First-principles data

Task: estimate the optB88-vdW//rev-vdW-DF2 result for zinc-blende AlP (F-43m) (remark: not checked against measurements; has imaginary modes).
Answer: enthalpy of formation (from solid Al and black phosphorus) -0.8 eV per atom

Experimentally, Al3Ti (I4/mmm) has a formation enthalpy of -34 kcal/mol.
Q: What does RPA@PBEsol//rev-vdW-DF2 give for D022 titanium trialuminide (remark: not checked against measurements)?
A: The enthalpy of formation is -0.4 eV per atom.

Task: estimate the RPBE//rev-vdW-DF2 result for Co3Si (P6_3/mmc, No. 194).
Answer: enthalpy of formation -0.2 eV per atom

Measurements on CoCl2 (R-3m) find a formation enthalpy of -313 kJ/mol (CdCl2 type).
Task: estimate the optB88-vdW//rev-vdW-DF2 result for CdCl2-type cobalt chloride (R-3m, No. 166) (remark: not checked against measurements; open d shells are described poorly without a U).
Answer: enthalpy of formation -0.8 eV per atom

Task: estimate the RPBE//rev-vdW-DF2 result for Ru2B3 (P6_3/mmc, No. 194) (remark: not checked against measurements).
Answer: enthalpy of formation -0.3 eV per atom

Task: estimate the r²SCAN+rVV10//rev-vdW-DF2 result for Pd5Al3 (Pbam, No. 55) (remark: counts from a falsely ferromagnetic state of an element).
Answer: enthalpy of formation -0.8 eV per atom

Task: estimate the RPBE//rev-vdW-DF2 result for TiP-type hafnium phosphide (remark: not checked against measurements).
Answer: enthalpy of formation (from solid Hf and black phosphorus) -1.3 eV per atom

Measurements on MoSi2 (I4/mmm) find a formation enthalpy of -131.4 kJ/mol (298 K).
Task: estimate the optB88-vdW//rev-vdW-DF2 in VASP result for alpha-molybdenum disilicide.
Answer: enthalpy of formation -0.3 eV per atom

Experimentally, TiO2 (Pbca) has a formation enthalpy of -941.8 kJ/mol (brookite, 298 K).
Task: estimate the RPBE//rev-vdW-DF2 result for brookite (titanium dioxide) (remark: not checked against measurements).
Answer: enthalpy of formation -2.8 eV per atom

Task: estimate the r²SCAN+rVV10//rev-vdW-DF2 result for WOF4 (I4) (remark: not checked against measurements; has imaginary modes).
Answer: enthalpy of formation (from solid W and O₂ gas and F₂ gas) -2.8 eV per atom

Q: What does rev-vdW-DF2 give for platinum(IV) iodide (PtI4) (Pbca, No. 61) (remark: not checked against measurements)?
A: The enthalpy of formation (from solid Pt and I₂ gas) is -0.4 eV per atom.

In the lab, Ni3Si (Pm-3m) shows a formation enthalpy of -35.5 kcal/mol, or -0.385 eV/atom (β', cubic).
Task: estimate the r2SCAN result for trinickel silicide (Ni3Si) (Pm-3m, No. 221).
Answer: enthalpy of formation -0.4 eV per atom

Task: estimate the r²SCAN+rVV10//rev-vdW-DF2 result for Zr2P (Cmmm, No. 65) (remark: not checked against measurements).
Answer: enthalpy of formation (from solid Zr and black phosphorus) -1.2 eV per atom

Task: estimate the rev-vdW-DF2 result for Sc2C3 (I-43d, No. 220) (remark: not checked against measurements; has imaginary modes).
Answer: enthalpy of formation -0.4 eV per atom

Q: What does rev-vdW-DF2 give for Cr23C6-type Ni23B6 (remark: not checked against measurements)?
A: The enthalpy of formation is -0.2 eV per atom.

In experiments on Nb2N (P-31m), the formation enthalpy is -255.6 kJ/mol (298.15 K, combustion bomb calorimetry).
Task: estimate the RPBE//rev-vdW-DF2 result for β-diniobium nitride (remark: not checked against measurements).
Answer: enthalpy of formation -0.8 eV per atom

Task: estimate the optB86b-vdW on r²SCAN geometries result for molybdenum monocarbide (MoC) (P-6m2, No. 187).
Answer: enthalpy of formation (against diamond) -0.2 eV per atom

Task: estimate the rev-vdW-DF2 result for r-TiAl2.
Answer: enthalpy of formation -0.4 eV per atom

Experiment gives Pt8Al21 (I41/a) a formation enthalpy of -2088 kJ/mol (quoted from the de Boer and Pretorius compilations).
Q: What does rev-vdW-DF2 give for Pt8Al21 (I4_1/a, No. 88)?
A: The enthalpy of formation is -0.8 eV per atom.

Experimentally, AlCl3 (C2/m) has a formation enthalpy of -704.3 kJ/mol (298.15 K, evaluated thermochemical table).
Task: estimate the rev-vdW-DF2 result for aluminum chloride (AlCl3) (C2/m, No. 12) (remark: not checked against measurements).
Answer: enthalpy of formation -1.7 eV per atom

Q: What does r²SCAN+rVV10//rev-vdW-DF2 give for Sc3P2 (Pnma, No. 62) (remark: not checked against measurements; counts from a magnetic state of an element, which rev-vdW-DF2 finds nonmagnetic)?
A: The enthalpy of formation (from solid Sc and black phosphorus) is -1.5 eV per atom.

Q: What does optB88-vdW//rev-vdW-DF2 give for hafnium tribromide (HfBr3) (P6_3/mcm, No. 193) (remark: not checked against measurements; has imaginary modes; open d shells are described poorly without a U)?
A: The enthalpy of formation (from solid Hf and Br₂ gas) is -1.6 eV per atom.

Experiment gives V3B2 (P4/mbm) a formation enthalpy of -0.63 eV/atom (298 K).
Q: What does optB88-vdW//rev-vdW-DF2 give for V3B2 (P4/mbm, No. 127) (remark: not checked against measurements)?
A: The enthalpy of formation is -0.7 eV per atom.

Task: estimate the rev-vdW-DF2 result for Nb2P5 (Pnma) (remark: not checked against measurements).
Answer: enthalpy of formation (from solid Nb and black phosphorus) -0.6 eV per atom